compound, symmetry, system, experiment, theory, remark, result
Zr3Cu2Zn, "Fd-3m, no. 227", pressure: 9 GPa, -, rSCAN, -, density of states within about 0.4 eV of the Fermi level 0.916 states/eV per atom
Ir3Ni3Cd8, "C2/m, no. 12", -, -, PBE, -, volume 17.8 Å³ per atom
YScAlN3, Imm2, +3.6% uniaxial strain along [001], -, LDA, doubtful: the gap is so narrow that the bands may be inverted, hole mass (harmonic mean over directions) 0.398 m_e
B2 AuZn, -, -, -, vdW-DF, -, density of states within about 0.2 eV of the Fermi level 0.245 states/eV per atom; mean Fermi velocity 14.97 10⁵ m/s
WMo2S6, "Cm, no. 8", -, -, PBE0@PBE, -, computed smallest direct gap 2.147 eV
In3AlGa2P6, P31m, -1% biaxial strain in the (0001) plane, -, PBEsol, -, volume 22.4 Å³ per atom
Ni3In2PBr, "R3m, no. 160", -, -, PET-OMat-S (machine-learned potential), -, bulk modulus 69 GPa
RuGa2, "Fddd, no. 70", -, "formation enthalpy -123 kJ/mol, or -0.4249 eV/atom (powder, high-temperature direct synthesis calorimetry)", r2SCAN, -, formation energy -0.44 eV per atom